First-principles data

- BaTb2PdO5 (Pnma): DFT-r2SCAN average volume per atom 14.5 Å³/atom [experiment: BaTb2PdO5 (P4/mbm): volume = 14.06 Å³/atom (diffraction)]
- PbNd3Sn3TaO14 (P21): DFT-r2SCAN average volume per atom 13.7 Å³/atom
- Sc2O3 (Amm2): DFT-r2SCAN average volume per atom 13.8 Å³/atom [experiment: Sc2O3 (Ia-3): volume = 11.89 Å³/atom (296 K, diffraction)]
- Fe2O(CO2)F4 (P21/c): r2SCAN+U+rVV10 average volume per atom 13.4 Å³/atom
- Li3Ag2Zn4 (P-3m1): DFT-r2SCAN average volume per atom 14.7 Å³/atom
- Au4Sn (R-3m): r2SCAN+rVV10 average volume per atom 20.1 Å³/atom
- NaBaTaNbO5N (P4mm): r2SCAN+rVV10 average volume per atom 13.2 Å³/atom
- D03 Fe3Ni: DFT-r2SCAN average volume per atom 11.6 Å³/atom
- Li2LaScCd2Sb2As2 (P-3m1): DFT-PBEsol average volume per atom 23.9 Å³/atom
- Ac3Os (Fddd): DFT-r2SCAN average volume per atom 41.9 Å³/atom
- Ba2NbO4 (P4/mmm): DFT-r2SCAN average volume per atom 16.1 Å³/atom
- W5Si9P (I4mm): DFT-r2SCAN average volume per atom 13.4 Å³/atom
- Nb2WRe (Fm-3m): DFT-r2SCAN average volume per atom 16.5 Å³/atom
- RhIrSb6 (C2/m): DFT-r2SCAN average volume per atom 25.3 Å³/atom
- RhBi (P6/mmm): rev-vdW-DF2 average volume per atom 21.8 Å³/atom [experiment: RhBi (P63/mmc): volume = 20.55 Å³/atom (diffraction)]
- LiZnTiVN4 (Pc): DFT-r2SCAN average volume per atom 10.3 Å³/atom
- AgTe5 (Cmcm): r2SCAN+rVV10 average volume per atom 29.5 Å³/atom
- Cu3H2 (R-3c): DFT-r2SCAN average volume per atom 8.0 Å³/atom
- B2PS (P-3m1): DFT-r2SCAN average volume per atom 13.2 Å³/atom
- Ir3Ge (I4/mcm): DFT-r2SCAN average volume per atom 14.3 Å³/atom
- Cs2HgGeTe4 (Fddd): r2SCAN+rVV10 average volume per atom 41.9 Å³/atom
- Ca2ZrN2 (R-3m): r2SCAN+rVV10 average volume per atom 17.2 Å³/atom
- NaCl-type HfC: DFT-r2SCAN average volume per atom 12.5 Å³/atom
- Ag2Cu9AuO6 (P-3m1): r2SCAN+U average volume per atom 14.1 Å³/atom
- PbO2 (Fm-3m): DFT-HSE06 average volume per atom 12.2 Å³/atom [experiment: PbO2 (P42/mnm): volume = 13.87 Å³/atom (diffraction)]
- Ba2Sr2HgMn2O9 (P321): r2SCAN+U average volume per atom 14.5 Å³/atom
- LiMg5Sn5VN12 (Pc): DFT-r2SCAN average volume per atom 13.5 Å³/atom
- NiCmO3 (Pnma): DFT-r2SCAN average volume per atom 11.0 Å³/atom
- ZnBeO2 (I-42d): DFT-r2SCAN average volume per atom 9.0 Å³/atom
- ScOF (Pca21): DFT-r2SCAN average volume per atom 11.2 Å³/atom [experiment: ScOF (P21/c): volume = 11.46 Å³/atom (diffraction)]
- FeAl2(PO4)3 (P-1): r2SCAN+U average volume per atom 10.7 Å³/atom
- CoGa4Al (I4/mcm): DFT-r2SCAN average volume per atom 15.3 Å³/atom